compound & symmetry & system & theory & result & experiment \\
\hline
ilmenite cadmium metastannate & R-3 & - & r2SCAN & bulk modulus 152 GPa & CdSnO3 (phase not stated): bulk modulus = 185 GPa \\
tetragonal Nb$_4$Co$_4$Si$_7$ & I4/mmm & (110) surface, NSP calculation & r2SCAN & surface energy 2.44 J/m² & - \\
orthorhombic La$_2$WO$_6$ & Pmn2$_1$ & (110) surface & r2SCAN & surface energy 0.84 J/m² & - \\
tetragonal CuHg$_2$GaS$_4$ & I-4 & - & r2SCAN & free path beyond which half of the heat is carried at 300 K by the Boltzmann equation in r2SCAN 25.0 nm; share of the heat-carrying phonons' scattering that is by four-phonon collisions at 300 K by the Boltzmann equation in r2SCAN 37.3 % & - \\
SrBiSb & Cmcm & - & r2SCAN+rVV10 & ratio of the second-greatest to the greatest of the three principal plasma energies 0.90; share of sunlight that a flat surface absorbs 39 %; transmittance of daylight through a film 10 nm thick 36 %; plasmonic quality −ε1/ε2 at 1064 nm 0.63; reflectance at 1064 nm 73 %; contrast of the reflectance between polarisations at 1064 nm 32 points & - \\
ZnZrCl6 & P-31c & - & r2SCAN+rVV10 & shear modulus 10 GPa; Young's modulus 24 GPa & - \\
monoclinic Y$_3$S$_4$ & C2/m & - & r2SCAN+rVV10 & contrast of the reflectance between polarisations at 633 nm 8 points; mean ε2 of the transitions between bands from 800 to 2500 nm 6.0; mean absorption of a small sphere in water from 700 to 1350 nm 26.8 μm² per μm³; mean absorption of a small sphere in water from 400 to 700 nm 3.4 μm² per μm³ & - \\
orthorhombic LuCu$_6$In$_6$ & Immm & - & r2SCAN, for the best-conducting or the mean polarisation & energy of the lowest plasmon for the best-conducting or the mean polarisation 12.59 eV & - \\
tetragonal Cu$_2$MgGeSe$_4$ & I-42m & - & r2SCAN & shear modulus 25 GPa; Young's modulus 66 GPa & - \\
TiC & Pm-3m & - & r2SCAN & volume 9.9 Å³ per atom & TiC (Fm-3m): volume = 10.13 Å³/atom (diffraction) \\
rhombohedral Li$_2$SrAl$_2$Ge$_2$ & R-3m & (10-17) surface & r2SCAN & work function 3.94 eV & - \\
monoclinic Y$_2$IrGa & P2$_1$/m & - & r2SCAN & magnetic moment 0.00 μB per atom & - \\
tetragonal Cu$_2$InAlSe$_4$ & I-4 & - & r2SCAN+rVV10 & volume 22.8 Å³ per atom & - \\
orthorhombic Ca$_2$GeO$_4$ (calcium orthogermanate) & Pnma & - & r2SCAN & density 3.56 g/cm³; energy above competing phases -34 meV/atom; cohesive energy 5.58 eV/atom & density = 3.53 g/cm³ (γ, olivine type) \\
rhombohedral ZrNbC$_2$ & R-3m & - & r2SCAN & mean ε2 of the transitions between bands from 800 to 2500 nm 16.4; mean absorption of a small sphere in water from 700 to 1350 nm 12.6 μm² per μm³; mean absorption of a small sphere in water from 400 to 700 nm 11.1 μm² per μm³ & - \\
orthorhombic Cd$_4$BeTe$_5$ & Imm2 & - & r2SCAN+rVV10 & density 5.72 g/cm³; energy above competing phases 25 meV/atom; cohesive energy 2.65 eV/atom & - \\